Co2Mg3 (P-3m1)
functional: PET-OMat-S (machine-learned potential)
volume: 17.3 Å³/atom

Cs4AsI (R-3m, #166), P2/m ordering, 50% unlike pairs
functional: DFT-PBEsol
volume: 55.9 Å³/atom

La326 (I4/mmm, #139), at 8 GPa
functional: DFT (r2SCAN)
volume: 13.1 Å³/atom
experiment: La3Ni2O6 (I4/mmm) at ambient pressure: volume = 13.83 Å³/atom (298 K, diffraction)

Hg2Zn5Te7 (I-4m2)
functional: DFT-PBEsol
volume: 29.7 Å³/atom

strontium nitride (C2/m, #12), [100] axis strained uniaxially by +1.5%
functional: DFT-PBEsol
volume: 20.9 Å³/atom

Co5NiIn6 (Cmmm)
functional: DFT-PBEsol
volume: 14.6 Å³/atom

Co9B2Ge4 (I-42m, #121), [001] axis strained uniaxially by +3%
functional: DFT-PBEsol
volume: 10.7 Å³/atom

Na3Sc3Ga2N6 (P-6, #174)
functional: DFT (LDA)
volume: 12.7 Å³/atom

CeCoSb2 (P4/nmm, #129)
functional: PET-OMat-S (machine-learned potential)
volume: 22.8 Å³/atom

TaMo3Se6Te2 (Cm, #8)
functional: rev-vdW-DF2
volume: 22.1 Å³/atom

CsVS2O8 (C2/m, #12)
functional: DFT (r2SCAN)
volume: 15.4 Å³/atom

NaAgSe (Cmme, #67)
functional: N12
volume: 27.1 Å³/atom

MgZr2Pt9 (P4/mmm, #123)
functional: DFT-PBEsol
volume: 15.6 Å³/atom

Co7Ni2Cu (P3m1), -2.4% uniaxial strain along [0001]
functional: EAM (force field)
volume: 11.0 Å³/atom

V5S2 (I4/mmm, #139)
functional: vdW-DF3-opt1
volume: 13.7 Å³/atom

W2FePt9 (P4/mmm, #123)
functional: HSE12
volume: 15.0 Å³/atom

C4Cl3CoO4Ge (R3, #146), at 1 GPa
functional: r²SCAN+D3(BJ)
volume: 17.6 Å³/atom

C38H22 (P21/c), at 1 GPa
functional: HSE06+D3(BJ)
volume: 9.5 Å³/atom
experiment: C38H22 (P21/c) at ambient pressure: volume = 10.64 Å³/atom (173 K, diffraction)

C16H22S8 (P-1)
functional: rVV10
volume: 11.7 Å³/atom

chalcopyrite AGSe
functional: PET-OMAD-S (machine-learned potential)
volume: 24.3 Å³/atom
experiment: volume = 24.26 Å³/atom (diffraction)

kesterite CdCu2GeSe4
functional: DFT-PBEsol
volume: 22.8 Å³/atom

TiVFeCo (F-43m), -1.6% biaxial strain in the (001) plane
functional: DFT-PBEsol
volume: 11.9 Å³/atom

HfWO4 (I41md, #109)
functional: DFT (r2SCAN)
remark: doubtful
volume: 11.8 Å³/atom

Cu2GaAlSe4 (Aem2, #39)
functional: PET-OMat-S (machine-learned potential)
volume: 22.5 Å³/atom

ScCo5 (P6/mmm, #191)
functional: MACE-MPA-0 (machine-learned potential)
volume: 13.0 Å³/atom

InGa2BSb4 (P-4m2, #115)
functional: PET-OMat-S (machine-learned potential)
volume: 28.2 Å³/atom

MgGeZnSe3 (P3m1, #156)
functional: SCAN+rVV10
volume: 20.4 Å³/atom

Li2RaGeSe4 (I-42m, #121)
functional: MS0
volume: 26.7 Å³/atom

rock-salt gallium(II) telluride
functional: r²SCAN+D4
volume: 24.7 Å³/atom
experiment: GaTe (C2/m): volume = 29.94 Å³/atom (diffraction)

Ca4As2ClI (R-3m), R-3m order with 40% unlike pairs
functional: DFT-PBEsol
volume: 27.7 Å³/atom

TaMnCo2 (P4/mmm, #123), up-up-down magnetic order
functional: DFT-PBEsol
volume: 11.9 Å³/atom

LuCuCdAs2 (P3m1, #156)
functional: DFT (r2SCAN)
volume: 21.5 Å³/atom